{"compound": "scheelite-type scandium orthovanadate", "lab value": "ScVO4 (I41/amd): optical gap 3.49 eV (77 K, lowest band of the luminescence excitation spectrum)", "method": "DD-r2SCANH", "computed minimum direct energy gap [eV]": 4.378}
{"compound": "Li4CuNBrCl", "space_group": "Imm2", "system": "(010)-plane biaxial strain: +1%, cell clamped out of plane", "method": "HSE06", "computed minimum direct energy gap [eV]": 2.503}
{"compound": "NaAgS", "space_group": "P4/nmm", "method": "HSE06", "computed minimum direct energy gap [eV]": 1.284}
{"compound": "Sc4Se3SCl4", "space_group": "Fmm2", "system": "+2% (001) biaxial strain", "method": "r2SCAN+D3(BJ)", "computed minimum direct energy gap [eV]": 2.075}
{"compound": "CsK2RbAu2P2", "space_group": "Pm", "system": "-1% (001) biaxial strain", "method": "HSE06", "computed minimum direct energy gap [eV]": 1.480, "strain energy [meV/atom]": 0.391, "direction-averaged in-plane stress σip (positive for tension) [GPa]": -0.196}
{"compound": "ordered Sc0.5Al0.5N", "space_group": "Pmc21", "system": "+1.5% [010] uniaxial strain", "method": "LDA", "computed minimum direct energy gap [eV]": 2.144}
{"compound": "ordered AlAs0.6P0.4", "space_group": "R3m", "method": "HSE06", "computed minimum direct energy gap [eV]": 3.013}
{"compound": "ordered Sn0.3Ge0.1Si0.6", "space_group": "R3m", "method": "r2SCAN+D3(BJ)-ATM", "remark": "doubtful: the gap is so narrow that the bands may be crossed or inverted", "computed minimum direct energy gap [eV]": 0.127}
{"compound": "BiSbTe5", "space_group": "Cm", "system": "-2% uniaxial strain along [010]", "method": "evGW0@r2SCAN", "computed minimum direct energy gap [eV]": 1.002}
{"compound": "cesium hexabromotellurate(IV) (Cs2TeBr6)", "space_group": "I4/mmm", "method": "HSE06", "computed minimum direct energy gap [eV]": 3.022}
{"compound": "Fr2K3Cl5", "space_group": "C2/m", "method": "HSE06", "computed minimum direct energy gap [eV]": 5.712}
{"compound": "ZnHgSeTe", "space_group": "P3m1", "method": "B1WC", "computed minimum direct energy gap [eV]": 0.332}
{"compound": "Ga2BP3", "space_group": "Imm2", "method": "HISS", "computed minimum direct energy gap [eV]": 2.277, "harmonic average of the effective mass of holes over crystal directions [m₀]": 0.259}
{"compound": "ordered W0.75Mo0.25Te2", "space_group": "P-6m2", "method": "TASK", "computed minimum direct energy gap [eV]": 0.962}
{"compound": "Cs2PtC2", "space_group": "P-3m1", "method": "LDA", "computed minimum direct energy gap [eV]": 1.271}
{"compound": "SrAu2GeS2Se2", "space_group": "C2", "method": "LDA", "computed minimum direct energy gap [eV]": 1.118}
{"compound": "RbMg4As3", "space_group": "P4/mmm", "system": "constrained to the RbMg4Sb3 lattice", "method": "HSE06", "computed minimum direct energy gap [eV]": 1.624}
{"compound": "CdBe2Zn2Se5", "space_group": "R3m", "method": "r²SCAN", "computed minimum direct energy gap [eV]": 1.959}
{"compound": "RbSe", "space_group": "Immm", "method": "evGW@r2SCAN", "remark": "doubtful: differences from other cells or methods may come from unequal k-meshes, smearings or other settings", "computed minimum direct energy gap [eV]": 4.435}
{"compound": "enargite-type copper(I) tetrathiophosphate", "system": "+1.6% (001) biaxial strain", "method": "B3PW91", "computed minimum direct energy gap [eV]": 2.576}
{"compound": "AlBP2", "space_group": "P3m1", "method": "AM05", "computed minimum direct energy gap [eV]": 1.284}
{"compound": "MgZn2Hg2Te5", "space_group": "Imm2", "method": "HSE06", "computed minimum direct energy gap [eV]": 1.255}
{"compound": "Cd2Be2SSe3", "space_group": "P3m1", "method": "PBEsol", "computed minimum direct energy gap [eV]": 1.091}
{"compound": "CsKNa2Te2", "space_group": "P4mm", "system": "-1.2% biaxial strain in the (110) plane", "method": "HSE06", "computed minimum direct energy gap [eV]": 2.763, "strain energy [meV/atom]": 1.112, "direction-averaged in-plane stress σip (positive for tension) [GPa]": -0.397}